First-principles data

compound & space group & system & theory & remark & computed minimum direct band gap [eV] & expt. \\
\hline
NbAlCd$_2$S$_6$ & #146 & - & HSE06@PBE & - & 2.131 & - \\
rutile stannic oxide & - & - & PBE & - & 0.632 & band gap 3.6 eV (tetragonal) \\
wurtzite cadmium telluride & - & -1% biaxial strain parallel to (11$\bar{2}$0) & r2SCAN+D3(BJ) & - & 1.316 & CdTe (P63mc): band gap 1.47 eV (film, UV-Vis absorption) \\
ordered Sn$_{0.3}$Si$_{0.7}$ & R3m & - & LDA & doubtful: the gap is so narrow that the bands may be crossed or inverted & 0.084 & - \\
Hf$_2$ZrSiO$_8$ & Cm & same cell size and shape as Hf$_2$ZrTiO$_8$ & PBE & - & 3.222 & - \\
YLuSi$_2$O$_7$ & C2 & -1.6% biaxial strain parallel to (001) & LDA & - & 4.662 & - \\
SnCdSe$_2$ & - & two-dimensional crystal, +3% uniaxial strain along the shortest lattice vector & r2SCAN+D3(BJ) & - & 1.847 & - \\
Cd3SSeTe & P3m1 & - & SCAN & doubtful: the cell may not be fully relaxed & 0.289 & - \\
B3 aluminum arsenide & - & +0.75% uniaxial deformation along [111] & PBEsol & - & 1.833 & unstrained AlAs (F-43m): smallest direct gap 3.0 eV (300 K) \\
ordered Ga$_{0.2}$Al$_{0.8}$Sb & Imm2 & -0.75% biaxial strain parallel to (100) & PBEsol & - & 1.023 & Ga0.2Al0.8Sb (alloy, F-43m): band gap 1.49 eV (300 K, cast ingot, p-type 8.6e17 to 2.8e18 cm-3, optical) \\
CuInI3Br & Cm & - & r²SCAN & - & 0.592 & - \\
ordered Hf$_{0.75}$Ti$_{0.25}$O$_2$ & P2/m & - & WC & - & 2.401 & - \\
trirutile magnesium tantalate & - & - & HSE06 & - & 4.405 & band gap 4.28 eV (absorption edge in optical transmission) \\
ordered Mg$_{0.25}$Cd$_{0.25}$Zn$_{0.5}$S & P3m1 & - & WC & - & 1.711 & - \\
InAlSb2 & R3m & -2% uniaxial strain along [0001] & GW (G₀W₀@PBE) & - & 0.846 & - \\
InGaZnO4 & R3m & - & PBE & - & 1.352 & InGaZnO4 (R-3m): band gap 3.27 eV (powder, optical gap) \\